First-principles data

Task: estimate the HSE06@PBE result for Ga5P4As [Cm].
Answer: calculated energy band gap 1.9 eV
When GaP0.8As0.2 (alloy, F-43m) is measured, the band gap is 2.06 eV (polycrystal, indirect, photovoltaic and luminescence).

Task: estimate the revTPSS result for PdS [P42/mmc].
Answer: calculated energy band gap 0.0 eV
Experiment gives PdS (P42/m) a band gap of 1.6 eV (approximate, n-type).

Q: What does PBEsol give for a (010)-cut slab of GePt₂Si (thickness ≈ 12 Å, indices referred to the ordered cell)?
A: The calculated energy band gap is 0.0 eV.

Task: estimate the rVV10 result for Br₂Pb [P3m1].
Answer: calculated energy band gap 2.2 eV
Measurements on Br2Pb (Pnma) find a band gap of 4.1 eV (8 K, two-photon excitation spectroscopy).

Task: estimate the HSE06@PBE result for vacancy-ordered double perovskite Cs₂I₆Zr(111) surface (13.3 Å slab).
Answer: calculated energy band gap 3.1 eV

Q: What does r2SCAN give for AsGa₂Sb(11-20) surface [P3m1] (8.4 Å slab)?
A: The calculated energy band gap is 1.3 eV.
Experimentally, bulk GaAs0.5Sb0.5 (alloy, F-43m) has a band gap of 0.81 eV.

Task: estimate the PBE+D3 result for Sb₂Se₃ [Pnma].
Answer: calculated energy band gap 0.8 eV
When Sb2Se3 (Pnma) is measured, the band gap is 1.2 eV (orthorhombic).

Task: estimate the r2SCAN result for CdMg₃O₆Zn₂ [P1].
Answer: calculated energy band gap 2.2 eV